We ran vdW-DF2 on fcc platinum and found that its P-wave velocity is 3.32 km/s, its transverse speed of sound is 1.17 km/s and its Debye temperature θ_D is 152 K. In the lab, Pt (Fm-3m) shows a longitudinal speed of sound of 4.08 km/s (ultrasonic), a transverse speed of sound of 1.67 km/s (polycrystal, 293 K) and a Debye temperature of 225 K (fcc, 298 K).
When C2LuNi in Amm2, #38 is calculated with vdW-DF-cx, the P-wave velocity is 5.84 km/s, the transverse speed of sound is 3.38 km/s and the Debye temperature θ_D is 494 K. When C2LuNi (monoclinic CDW superstructure, Cm) is measured, the Debye temperature is 500 K (single crystal, calorimetric, low temperature specific heat).
We ran DFT-r2SCAN on NiSi3Y in Cmmm, #65 and found that its P-wave velocity is 7.35 km/s, its transverse speed of sound is 4.45 km/s and its Debye temperature θ_D is 577 K. Measurements on NiSi3Y (Cmmm) find a Debye temperature of 466 K (orthorhombic Cmmm, single crystal, calorimetric, thermal relaxation calorimetry).
We ran vdW-DF-cx on γ′-trinickel aluminide and found that its P-wave velocity is 6.51 km/s, its transverse speed of sound is 3.51 km/s and its Debye temperature θ_D is 515 K. Measurements on Ni3Al (Pm-3m) find a Debye temperature of 438 K (from elastic constants, Leibfried method).
When Al5Co2 in P63/mmc, #194 is calculated with BEEF-vdW, the P-wave velocity is 7.45 km/s, the transverse speed of sound is 4.42 km/s and the Debye temperature θ_D is 606 K. As measured, Al5Co2 (P63/mmc) has a Debye temperature of 601 K (single crystal, calorimetric, relaxation calorimetry).
When zirconium silicon sulfide in P4/nmm, #129 is calculated with RPBE, the P-wave velocity is 6.86 km/s, the transverse speed of sound is 4.13 km/s and the Debye temperature θ_D is 520 K.
When gamma-lithium aluminate is calculated with rVV10, the P-wave velocity is 8.03 km/s, the transverse speed of sound is 4.49 km/s and the Debye temperature θ_D is 673 K. Experiment gives LiAlO2 (phase not stated) a Debye temperature of 676 K (calorimetric, low-temperature heat capacity).
We ran vdW-DF2 on B1 potassium bromide and found that its P-wave velocity is 3.23 km/s, its transverse speed of sound is 1.80 km/s and its Debye temperature θ_D is 172 K. When it is measured, the longitudinal speed of sound is 3.051 km/s (rock salt, single crystal, 300 K, Hill average of single-crystal constants, ultrasonic pulse), the transverse speed of sound is 1.696 km/s (rock salt, single crystal, 300 K, Hill average of single-crystal constants, ultrasonic pulse) and the Debye temperature is 174 K (near absolute zero).
We ran DFT-r2SCAN on lanthanum oxysulfate in C2/c, #15 and found that its P-wave velocity is 5.50 km/s and its transverse speed of sound is 2.75 km/s.
When matlockite-type BaClF in P4/nmm is calculated with SCAN, the P-wave velocity is 4.17 km/s, the transverse speed of sound is 2.20 km/s and the Debye temperature θ_D is 257 K.
When rock-salt rubidium fluoride in Fm-3m, #225 is calculated with DFT-r2SCAN, the P-wave velocity is 3.56 km/s, the transverse speed of sound is 1.91 km/s and the Debye temperature θ_D is 219 K. When it is measured, the longitudinal speed of sound is 3.42 km/s (rock salt, polycrystal), the transverse speed of sound is 1.82 km/s (rock salt, polycrystal) and the Debye temperature is 216 K (NaCl structure, 298 K, from Debye-Waller factors, X-ray/neutron diffraction or Mossbauer).
When B3 aluminum phosphide is calculated with revPBE, the P-wave velocity is 7.91 km/s, the transverse speed of sound is 4.54 km/s and the Debye temperature θ_D is 538 K. As measured, it has a Debye temperature of 687 K (300 K).